DFT results

According to r2SCAN, Ir2OsMg (Imm2) has a V/N of 14.4 Å³/atom.
According to PBEsol, sodium tetrachloropalladate(II) (P4/m) has a V/N of 23.7 Å³/atom. As measured, Na2PdCl4 (P4/ncc) has a volume of 24.56 Å³/atom (diffraction).
According to r²SCAN+rVV10, silicon dicarbodiimide (P-4n2) has a V/N of 18.6 Å³/atom.
At the r²SCAN+rVV10 level, B1 potassium iodide shows a V/N of 43.0 Å³/atom. When it is measured, the volume is 43.78 Å³/atom (diffraction).
According to r2SCAN, LuCu3Ga2 (Cmmm) has a V/N of 15.0 Å³/atom.
According to r²SCAN+rVV10, Cs5Au2Cl3 (P2/m) has a V/N of 35.2 Å³/atom.
According to r2SCAN, ZnPtY2 (Fm-3m) has a V/N of 21.7 Å³/atom.
At the r²SCAN+rVV10 level, Au2Mg2Ca3Te2 (R-3m) shows a V/N of 27.6 Å³/atom.